{"compound": "UTcC2", "space_group": "Pnma", "method": "DFT (r2SCAN)", "lattice constant a [Å]": 5.589, "lattice constant b [Å]": 3.155, "lattice constant c [Å]": 11.01, "density [g/cm³]": 12.31, "mean distance to the nearest neighbour [Å]": 2.169, "shortest distance between two atoms [Å]": 2.091, "experiment": "a = 5.4, b = 3.22, c = 10.9 Å (on the paper's own axes)"}
{"compound": "RhNi3Se8", "space_group": "P-3m1", "method": "r2SCAN+rVV10", "lattice constant a [Å]": 7.169, "lattice constant c [Å]": 4.978, "density [g/cm³]": 6.826, "mean distance to the nearest neighbour [Å]": 2.392, "mean distance from Ni to its 6 nearest neighbours [Å]": 2.389}
{"compound": "L12 TaCo3", "space_group": "Pm-3m", "system": "Ru substituting for Ta, 1 in 8", "method": "DFT (r2SCAN)", "lattice constant a [Å]": 3.591, "mean distance from the doped site to its 12 nearest neighbours [Å]": 2.485, "change in volume per atom [%]": -0.794}
{"compound": "HfGeO4 (hafnium germanate)", "space_group": "I41/amd", "method": "HSE12s", "calculated smallest direct gap [eV]": 6.709}
{"compound": "ScSn2Ge", "space_group": "Cmcm", "method": "DFT (LDA)", "remark": "doubtful: it includes the strain energy of another functional's geometry", "energy of mixing from ScGe3 and ScSn3 in the P63/mmc structure [meV/atom]": 9.869}
{"compound": "ordered ScAs0.5Sb0.5", "space_group": "P4/mmm", "system": "(1 1 0) surface plane, 16.9-Å-thick slab", "method": "rMS-RPBEl", "remark": "doubtful: it includes the strain energy of another functional's geometry", "surface energy [J/m2]": 0.47}
{"compound": "Ag5Ga4", "space_group": "I4/mmm", "system": "(110) surface, 14.0 Å film", "method": "AM05", "remark": "doubtful", "density of states within about 0.2 eV of the Fermi level [states/eV per atom]": 0.296}
{"compound": "Mg2VO4", "space_group": "Fd-3m", "system": "Mn substituting for Mg, 1 in 8", "method": "DFT (LDA)", "density of states within about 0.4 eV of the Fermi level [states/eV per atom]": 0.357, "spin polarisation near the Fermi level [%]": 92.69, "net spin moment of the cell [μB]": 8.996, "largest spin moment on one atom [μB]": 4.324}
{"compound": "ordered In0.5Ga0.5N", "space_group": "Cm", "system": "germanium atom occupying an indium lattice site (GeIn) (site 2 of 4), 1/8 substitution", "method": "vdW-DF3-opt2", "remark": "doubtful: it includes the strain energy of another functional's geometry", "substitution energy [eV]": 0.31}
{"compound": "ordered BaS0.25Se0.75", "space_group": "R-3m", "system": "(11-20) surface plane, 6.9-Å-thick slab", "method": "PET-MAD-S 1.6 (machine-learned potential)", "surface energy [J/m2]": 0.77}
{"compound": "ZnMnAsO", "space_group": "P4/nmm", "system": "neutral interstitial oxygen (O_i), simulation box of 32 atoms", "method": "PBEsol+DMFT", "largest lasting moment of a d shell in the paramagnet [μB]": 4.640, "largest instantaneous moment of a d shell [μB]": 4.678}
{"compound": "Pb3SeTe2", "space_group": "Pmmn", "system": "(100) surface, 6.7 Å film", "method": "hybrid DFT (HSE06)", "electron affinity [eV]": 4.43}
{"compound": "ZrNbMn2", "space_group": "Fm-3m", "system": "(1 1 0) surface plane, 4.4-Å-thick slab", "method": "DFT-PBEsol", "work function [eV]": 3.93}
{"compound": "RhSeSO8", "space_group": "Cm", "method": "r2SCAN-L", "largest spin moment on one atom [μB]": 0.524}
{"compound": "W3VS6Se2", "space_group": "Imm2", "system": "phosphorus atom occupying a sulfur lattice site (P_S) (next to 3 W), 1/12 substitution", "method": "rVV10", "density of states within about 0.4 eV of the Fermi level [states/eV per atom]": 0.474}
{"compound": "KCrSeTe", "space_group": "R3m", "system": "(11-20) surface plane, 7.9-Å-thick slab", "method": "GW (G0W0@r2SCAN)", "calculated band gap [eV]": 1.41}
{"compound": "SrIn5", "space_group": "P6/mmm", "system": "(10-10) surface plane, 13.4-Å-thick slab", "method": "DFT-PBEsol", "density of states within about 0.2 eV of the Fermi level [states/eV per atom]": 0.627}
{"compound": "SrCuBiS3", "space_group": "Cmcm", "system": "neutral copper on the strontium site (CuSr), simulation box of 36 atoms", "method": "DFT (r2SCAN)", "mean outward shift of the defect site's first shell of neighbours [Å]": -0.180, "largest shift of a host atom [Å]": 0.286}
{"compound": "NbW3", "space_group": "Immm", "method": "hybrid DFT (HSE06)", "formation energy [eV/atom]": -0.06}
{"compound": "PtCuTe4", "space_group": "P2/m", "system": "cobalt atom occupying a copper lattice site (CoCu), 1/8 substitution", "method": "DFT (r2SCAN)", "density of states within about 0.4 eV of the Fermi level [states/eV per atom]": 0.469}
{"compound": "ScNbRuRh", "space_group": "F-43m", "method": "vdW-DF-cx", "remark": "doubtful: it includes the strain energy of another functional's geometry", "formation energy [eV/atom]": -0.52}
{"compound": "rock-salt tantalum carbide", "space_group": "Fm-3m", "system": "neutral vacancy on the carbon sublattice (VC), C-rich environment, 32 atoms per supercell", "method": "MACE-MPA-0 (machine-learned potential)", "formation energy [eV]": 0.23}
{"compound": "Ti4Pt5Zn", "space_group": "P4/mmm", "method": "r2SCAN+SOC", "calculated band gap [eV]": 0.00}
{"compound": "Pt2B", "space_group": "Pnnm", "system": "(0 1 0) surface plane, 11.2-Å-thick slab", "method": "r2SCAN+SOC", "surface energy [J/m2]": 2.12}